crystal  symmetry  system  measured  functional  result
IrBaGeO6  P312, no. 149  -1% isotropic strain within the (0001) plane  -  r2SCAN  lattice constant a 5.076 Å; lattice constant c 5.851 Å; density 6.335 g/cm³; mean distance to the nearest neighbour 1.989 Å; shortest distance from Ba to its first shell of neighbours 2.672 Å; longest distance from Ba to its first shell of neighbours 2.672 Å
In4Al2NAs5  P3m1  at 1.5 GPa  -  r2SCAN  lattice constant a 4.056 Å; lattice constant c 19.97 Å; density 5.263 g/cm³; mean distance to the nearest neighbour 2.394 Å; shortest distance from Al to its first shell of neighbours 1.855 Å; longest distance from Al to its first shell of neighbours 2.465 Å
Mo2WTaS8  Cm, no. 8  -  -  r²SCAN+D3(BJ)  lattice constant a 25.06 Å; lattice constant b 3.213 Å; lattice constant c 5.569 Å; density 6.176 g/cm³; mean distance to the nearest neighbour 2.411 Å; β of the conventional cell 102.8 °
ordered Mg0.6Zn0.4Se0.4Te0.6  Imm2, no. 44  -  -  PBEsol  lattice constant a 4.291 Å; lattice constant b 4.316 Å; lattice constant c 30.74 Å; density 4.343 g/cm³; mean distance to the nearest neighbour 2.622 Å
CdHg3Zn3Te7  R3m  -1.2% biaxial strain in the (0001) plane  -  r2SCAN  lattice constant a 4.448 Å; lattice constant c 78.29 Å; density 6.698 g/cm³; mean distance to the nearest neighbour 2.719 Å; shortest distance from Cd to its first shell of neighbours 2.793 Å; longest distance from Cd to its first shell of neighbours 2.814 Å
PdPtFe4  F-43m, no. 216  parallel spin alignment  -  PBEsol  lattice constant a 6.653 Å; density 11.84 g/cm³; mean distance to the nearest neighbour 2.485 Å
Ir2PtCoGe2Si6  Pm, no. 6  -3% isotropic strain within the (001) plane  -  r2SCAN  lattice constant a 6.814 Å; lattice constant b 3.824 Å; lattice constant c 7.338 Å; density 8.773 g/cm³; mean distance to the nearest neighbour 2.370 Å; shortest distance from Ge to its first shell of neighbours 2.400 Å
PbAgSeF  P4/nmm, no. 129  +2% isotropic strain within the (001) plane  -  HSE06  lattice constant a 4.229 Å; lattice constant c 9.250 Å; density 8.290 g/cm³; mean distance to the nearest neighbour 2.674 Å; shortest distance from F to its first shell of neighbours 2.568 Å; longest distance from F to its first shell of neighbours 2.568 Å
SnTiAgS4  Imma, no. 74  uniaxial [001] strain of +2%  -  r2SCAN  lattice constant a 7.221 Å; lattice constant b 7.562 Å; lattice constant c 10.97 Å; density 4.465 g/cm³; mean distance to the nearest neighbour 2.490 Å; shortest distance from Ag to its first shell of neighbours 2.495 Å
GaZnAgS3  Cm, no. 8  -2% isotropic strain within the (001) plane  -  HSE06  lattice constant a 12.73 Å; lattice constant b 3.745 Å; lattice constant c 5.784 Å; density 4.531 g/cm³; mean distance to the nearest neighbour 2.311 Å; shortest distance from Zn to its first shell of neighbours 2.296 Å
Cu3V  Fm-3m, no. 225  -  -  r2SCAN  lattice constant a 5.753 Å; density 8.429 g/cm³; mean distance to the nearest neighbour 2.491 Å; shortest distance from Cu to another atom 2.491 Å
M-type LuTaO4  C2/c  -  LuTaO4 (phase not stated): density = 9.75 g/cm³  HSE06  lattice constant a 6.923 Å; lattice constant b 10.88 Å; lattice constant c 5.030 Å; density 9.720 g/cm³; mean distance to the nearest neighbour 1.955 Å; β of the conventional cell 130.7 °
Mo3TiS6Te2  P3m1, no. 156  -1.6% isotropic strain within the (0001) plane  -  r²SCAN+D3(BJ)  lattice constant a 3.244 Å; lattice constant c 25.36 Å; density 5.628 g/cm³; mean distance to the nearest neighbour 2.454 Å; shortest distance from Te to its first shell of neighbours 2.697 Å; longest distance from Te to its first shell of neighbours 2.701 Å
lanthanum cobaltate  Imma, no. 74  at 6 GPa  LaCoO3 (R-3c) at ambient pressure: density = 7280 kg/m³ (298 K, from lattice constants)  PBEsol  lattice constant a 5.275 Å; lattice constant b 7.442 Å; lattice constant c 5.381 Å; density 7.731 g/cm³; mean distance to the nearest neighbour 1.990 Å; shortest distance from La to its first shell of neighbours 2.376 Å
4H-stannic sulfide  P63mc, no. 186  at 2 GPa  SnS2 (C27 polytype, P63mc) at ambient pressure: a = 3.649 Å; SnS2 (α) at ambient pressure: density = 4.5 g/cm³  r²SCAN+D3(BJ)  lattice constant a 3.632 Å; lattice constant c 11.41 Å; density 4.658 g/cm³; mean distance to the nearest neighbour 2.556 Å; shortest distance from Sn to its first shell of neighbours 2.555 Å; longest distance from Sn to its first shell of neighbours 2.557 Å
SbP  C2/m  at 1 GPa  -  r2SCAN  lattice constant a 11.64 Å; lattice constant b 3.182 Å; lattice constant c 6.082 Å; density 4.713 g/cm³; mean distance to the nearest neighbour 2.384 Å; shortest distance from P to its first shell of neighbours 2.198 Å
Ni6Ga2Al  C2/m  -  -  r2SCAN  lattice constant a 4.419 Å; lattice constant b 12.56 Å; lattice constant c 4.176 Å; density 8.369 g/cm³; mean distance to the nearest neighbour 2.440 Å; β of the conventional cell 117.4 °
defect chalcopyrite HgGa2Se4  I-4  +2% uniaxial strain along [001]  unstrained HgGa2Se4 (defect chalcopyrite, I-4): a = 5.715, c = 10.78 Å (298 K), density = 6.18 g/cm³  r2SCAN  lattice constant a 5.765 Å; lattice constant c 11.06 Å; density 5.923 g/cm³; mean distance to the nearest neighbour 2.462 Å; shortest distance from Hg to its first shell of neighbours 2.675 Å; longest distance from Hg to its first shell of neighbours 2.675 Å
γ''-NbNi3  I4/mmm  +2% uniaxial strain along [001]  unstrained NbNi3 (γ'' (body-centred tetragonal), I4/mmm): a = 3.624, c = 7.406 Å  r2SCAN  lattice constant a 3.582 Å; lattice constant c 7.566 Å; density 9.203 g/cm³; mean distance to the nearest neighbour 2.533 Å; shortest distance from Ni to its first shell of neighbours 2.533 Å; longest distance from Ni to its first shell of neighbours 2.605 Å
CuPdV3  I4mm, no. 107  -3% isotropic strain within the (001) plane  -  r2SCAN  lattice constant a 2.931 Å; lattice constant c 15.08 Å; density 8.272 g/cm³; mean distance to the nearest neighbour 2.541 Å; shortest distance from V to its first shell of neighbours 2.509 Å; longest distance from V to its first shell of neighbours 3.216 Å
C4H6N6O3  C2/c  at 1 GPa  C4H6N6O3 (C2/c): a = 12.844, b = 8.919, c = 6.988 Å (100 K, X-ray diffraction, on the paper's own axes)  HSE06+D3  lattice constant a 12.58 Å; lattice constant b 8.764 Å; lattice constant c 6.810 Å; density 1.796 g/cm³; mean distance to the nearest neighbour 1.144 Å; shortest distance from C to its first shell of neighbours 1.289 Å
ordered Ge2ZnO2Br1.5Cl0.5  P1, no. 1  at 4 GPa  -  r²SCAN+rVV10  lattice constant a 5.954 Å; lattice constant b 6.335 Å; lattice constant c 6.925 Å; density 5.385 g/cm³; mean distance to the nearest neighbour 2.136 Å; shortest distance from Cl to its first shell of neighbours 2.434 Å
dimagnesium titanate  Imma, no. 74  at 16 GPa  Mg2TiO4 (Fd-3m) at ambient pressure: density = 3.53 g/cm³ (298 K)  HSE06  lattice constant a 5.714 Å; lattice constant b 11.74 Å; lattice constant c 8.159 Å; density 3.894 g/cm³; mean distance to the nearest neighbour 1.861 Å; shortest distance from Mg to its first shell of neighbours 1.990 Å
RhYH6  R-3m, no. 166  uniaxial [0001] strain of -2%  -  HSE06  lattice constant a 4.429 Å; lattice constant c 11.35 Å; density 5.114 g/cm³; mean distance to the nearest neighbour 1.727 Å; shortest distance from H to its first shell of neighbours 1.626 Å; longest distance from H to its first shell of neighbours 1.626 Å